DFT results

| Compound | Space group | Case | experiment | Method | Remark | Result |
|---|---|---|---|---|---|---|
| TiRh2Al | P4/mmm | - | - | r²SCAN+rVV10 | - | DOS near EF (about ±0.2 eV) 0.659 states/eV per atom; avg. Fermi velocity vF 3.349 10⁵ m/s |
| Ag2CdSiSe4 | I-42m, tetragonal | -0.5% uniaxial strain along [001] | - | B3LYP+SOC | - | lowest zone-center optical phonon frequency (negative if imaginary) 37.06 cm-1 |
| ScNi4Ga | Cmmm | - | - | DFT-LDA | - | ΔHf -0.50 eV per atom |
| pyrochlore lanthanum zirconium oxide | - | - | formation enthalpy -4102 kJ/mol (powder, 298 K, high-temperature oxide melt drop solution calorimetry) | MACE-MPA-0 (machine-learned potential) | - | ΔHf -3.64 eV per atom |
| Cs4H4TeS3 | Cm, monoclinic | - | - | GGA-PBEsol | - | volume 27.5 A^3/atom |
| strontium monoxide (SrO) | P6_3mc, hexagonal | - | SrO (rocksalt, Fm-3m): static permittivity 13.1 | r²SCAN+D3(BJ)-ATM | - | low-frequency dielectric constant 6.7 |
| ordered Ga0.4Al0.6N | R3m, rhombohedral | at 6 GPa | Ga0.4Al0.6N (alloy, wurtzite, P63mc): band gap 4.72 eV (film, 295 K, optical transmission) | mTASK | - | computed lowest direct bandgap 4.266 eV |
| ordered Zr1.5Ti0.5N2O | Amm2, orthorhombic | - | - | HSE | doubtful: it includes the strain energy of another functional's geometry | ΔE_mix vs. I4/mmm Zr2N2O and I4/mmm Ti2N2O 24.72 meV atom⁻¹ |